First-principles data

| compound | space group | case | functional | remark | result | experimental value |
|---|---|---|---|---|---|---|
| elemental fluorine (F) | R-3m, rhombohedral | at a pressure of 6 GPa | BLYP+D3 | - | average volume per atom 11 A^3/atom | - |
| CSiZr2 | P63/mmc, hexagonal | - | PET-OMAD-S (machine-learned potential) | - | average volume per atom 16 A^3/atom | - |
| TiVRuC | P-3m1 | - | r²SCAN | - | 300 K lattice-scattering resistivity in the basal plane 39.23 μΩ-cm; phonon-limited electrical resistivity ρ_c at room temperature 116.1 μΩ-cm; e-ph coupling constant 0.774; electronic mean free path ℓ at room temperature 2.262 nm | - |
| Er2Ni2Sn | Immm, orthorhombic | - | SevenNet-l3i5 (machine-learned potential) | not the ground state | average volume per atom 19 A^3/atom | - |
| Au3PS4 | I-42m, tetragonal | - | GGA-PBEsol | - | mean density of states in a window of roughly ±0.2 eV centred on E_F 0.073 states/eV per atom | - |
| SnGeS4 | I-4 | - | HSE | - | E_f -0.4 eV per atom | - |
| BiO3Sc | Cc, monoclinic | -3% (001) biaxial strain | GGA-PBEsol | - | ΔE vs. the undeformed cell 12.63 meV/atom; mean biaxial stress (tension positive) -5.295 GPa | - |
| ScPdSi | P63/mmc | - | PET-MAD-S 1.6 (machine-learned potential) | - | E_f -1.0 eV per atom | - |
| As4CdHg3Sb4 | R3m, rhombohedral | - | r2SCAN-L | - | mean density of states in a window of roughly ±0.4 eV centred on E_F 0.352 states/eV per atom | - |
| pyrite-type ruthenium ditelluride | - | at a pressure of 3 GPa | r²SCAN | - | average volume per atom 22 A^3/atom | RuTe2 (Pa-3) at ambient pressure: volume 21.75 Å³/atom (diffraction) |
| Pb2Se3Sn2Te | Cm, monoclinic | - | r²SCAN | - | average volume per atom 30 A^3/atom | - |
| Cd3STe3Zn | Amm2, orthorhombic | - | HSE | - | average volume per atom 31 A^3/atom | - |
| zircon scandium orthovanadate | - | - | GGA-PBEsol | - | lowest ω_opt(Γ) (< 0 if imaginary) 100.1 cm-1; average ε_∞ 5.097; polarization-averaged long-wavelength refractive index 2.258; optical birefringence (extraordinary minus ordinary) 0.205 | - |
| ScZnAlO4 | Imma | on the lattice of ScZnGaO4 | HSE | - | computed electronic band gap 5.0 eV | - |
| Cd5Pt | P-6m2, hexagonal | - | GGA-PBEsol | without LO-TO splitting | highest phonon wavenumber at q = 0 (without LO–TO splitting) 172 cm-1 | - |
| B2CuTi2 | Cmmm, orthorhombic | - | GGA-PBEsol | - | isotropic aggregate V_P 8.400 km/s; polycrystalline transverse sound velocity 5.153 km/s; Debye temperature Θ_D from the average sound velocity 771.5 K | - |